First-principles data

| Compound | Symmetry | Case | Theory | Remark | Theoretical band gap Eg [eV] | expt. |
|---|---|---|---|---|---|---|
| Hf2CS2 | R-3m | - | HSE06+D3 | - | 0.0 | - |
| cubic iron thorium telluride (FeThTe) | F-43m, No. 216 | ISPIN = 1 | DFT-r2SCAN | - | 0.4 | - |
| monoclinic Ba6Sn2NI | P21/c, No. 14 | - | HSEsol | - | 0.9 | - |
| triclinic manganese scandium oxide (Mn3ScO6) | P-1, No. 2 | - | DFT-HSE06 | - | 1.8 | - |
| CsIn5(TeO3)4Br8 | P1 | - | DD-r2SCANH with spin-orbit coupling | - | 5.5 | - |
| rhombohedral silver tantalum oxide (AgTaO3) | R-3c, No. 167 | - | HSEsol | - | 3.3 | - |
| monoclinic Ag2CdGeTe2Se2 | C2, No. 5 | - | DFT-HSE06 | - | 0.8 | - |
| hexagonal thallium titanium sulfide (TlTiS2) | P63/mmc, No. 194 | - | DFT-r2SCAN | - | 0.0 | - |
| GaNbO4 | P2/c | - | DFT-HSE06 | - | 4.7 | - |
| Lu3MgAs3Te | I-43m | - | DFT-HSE06 | without spin-orbit coupling | 0.1 | - |
| rhombohedral hafnium titanium oxide (Hf15TiO32) | R3m, No. 160 | - | DFT-r2SCAN | - | 4.1 | - |
| Ag3Ir5S9 | P31m | - | DFT-HSE06 | - | 1.6 | - |
| orthorhombic Hf3O2S4 | Pnnm, No. 58 | - | TASK | - | 2.3 | - |
| rhombohedral Cs2NaAs3O9 | R3, No. 146 | - | DD-r2SCANH with spin-orbit coupling | - | 7.7 | - |
| In2Se3 | Cm | - | DFT-HSE06 | - | 1.2 | In2Se3 (alpha (3R), rhombohedral layered, R3m): band gap = 1.25 eV (300 K, scanning tunnelling spectroscopy) |
| HfZrO4 | P21 | - | DFT-r2SCAN | - | 4.6 | - |
| monoclinic zinc aluminum titanium nitride (ZnAl2TiN4) | Pc, No. 7 | - | DD-r2SCANH with spin-orbit coupling | - | 4.8 | - |
| orthorhombic thallium cadmium zinc sulfide (Tl2Cd2ZnS4) | Ibam, No. 72 | - | r2SCAN+rVV10 | - | 1.7 | - |
| triclinic Ag3NOF10 | P1, No. 1 | - | DFT-HSE06 | - | 2.5 | - |
| Na4Ca4Mn8Sn3Sb5 | P4mm | - | DFT-r2SCAN | - | 0.0 | - |
| tetragonal SF4 | P-421m, No. 113 | - | HSE06+D3 | - | 7.0 | - |
| orthorhombic Cu8GeTeS5 | Pmn21, No. 31 | - | DFT-HSE06 | - | 1.5 | - |
| cubic intermetallic ScVCrSn | F-43m, No. 216 | - | DFT-r2SCAN | - | 0.7 | - |
| SO2Cl2 | Fdd2 | - | HSE06+D3 | - | 5.8 | - |
| hexagonal lutetium scandium germanide (Lu2Sc3Ge3) | P63/mcm, No. 193 | - | DFT-PBEsol | - | 0.0 | - |
| ThCoSb | F-43m | - | DFT-HSE06 | - | 1.1 | - |
| orthorhombic SiC | Pbca, No. 61 | - | DFT-r2SCAN | - | 3.0 | SiC (6H, P63mc): band gap = 2.9 eV (300 K, indirect) |
| cubic lanthanum bismuth telluride (La4BiTe3) | Pm-3m, No. 221 | - | DFT-r2SCAN | - | 0.0 | - |
| orthorhombic nickel telluride (NiTe2) | Pnma, No. 62 | - | DFT-r2SCAN | - | 0.0 | NiTe2 (P-3m1): band gap = 0 eV (a metal, no gap) |
| tetragonal Be5Te4S | I-4, No. 82 | - | an optimally tuned hybrid with spin-orbit coupling | - | 3.0 | - |
| Ag2S3 | Fdd2 | - | DD-r2SCANH with spin-orbit coupling | - | 1.9 | - |
| Sr3SiO | Pnma | - | DFT-HSE06 | - | 0.8 | band gap = 0.84 eV (powder, diffuse reflectance) |